First-principles data

When Al9 Ta2 Ti1 (space group Fmmm) is calculated with r2SCAN, the density of electronic states g(E) within roughly 0.4 eV on either side of the Fermi level is 0.252 states/eV per atom.

We ran CHGNet 0.3.0 (machine-learned potential) on O1 Sn6 (space group P-31m) and found that its frequency of the lowest Γ-point optical mode (negative values denote imaginary frequencies) is -223.6 cm-1.

We ran PET-MAD-S 1.6+D3(BJ) (machine-learned potential) on Hf4S7Se (space group P3m1) and found that its modulus of rigidity (Hill average) is 23.24 GPa, its Hill-averaged Young's modulus is 57.25 GPa, its elastic stiffness c11 is 135.8 GPa, its elastic stiffness c12 is 26.44 GPa, its elastic stiffness c13 is 9.25 GPa and its elastic stiffness c33 is 33.22 GPa.

When strontium plumbate (space group Pm-3m) is calculated with AM05, the modulus of rigidity (Hill average) is 63.59 GPa, the Hill-averaged Young's modulus is 161.8 GPa, the elastic stiffness c11 is 256.5 GPa, the elastic stiffness c12 is 49.50 GPa, the elastic stiffness c44 is 45.40 GPa and the Hill-averaged Poisson ratio is 0.272.

We ran PBEsol on hafnium germanate (space group P-421m) and found that its a is 4.614 angstrom, its c-axis length is 6.130 angstrom, its crystallographic density Dx is 8.018 g/cm^3, its average nearest-neighbor distance is 1.934 angstrom, its minimum distance from Hf to its nearest neighbors is 2.047 angstrom and its longest Hf bond length in the first coordination shell is 2.087 angstrom.

When In8Se5S3 (space group Cm) is calculated with r²SCAN+rVV10, the directionally averaged hole effective mass (harmonic mean) is 0.274 m₀.

We ran PBE on a two-dimensional (2D) nanosheet of Ga1 In3 Te4 (biaxially strained in plane by +3%) and found that its mean normal membrane stress (tension positive) is 1.456 N/m.

When C3 Hf2 N2 Nb1 Zr2 (space group Imm2) ((100) biaxial strain, ε = -1.5%) is calculated with PET-OMat-S (machine-learned potential), the strain-induced change in total energy is 9.238 meV atom⁻¹ and the mean in-plane normal stress in the tension-positive convention is -8.250 GPa.

Measurements on ZrOS (P213) find a volume of 15.40 Å³/atom (diffraction). When zirconium oxysulfide (space group P-4m2) is calculated with PBEsol, the volume is 18.9 A^3/atom.

When Mo1 Ni1 (space group P-6m2) is calculated with PBE, the volume is 13.4 A^3/atom.

We ran LDA on Ga1 Ni6 Si2 (space group P-62m) (remark: doubtful: it includes the strain energy of another functional's geometry) and found that its E_form is -0.51 eV per atom.

When a sheet of ZrSSe (on the lattice of PtSSe) is calculated with HSE06@PBE, the electron affinity is 4.81 eV.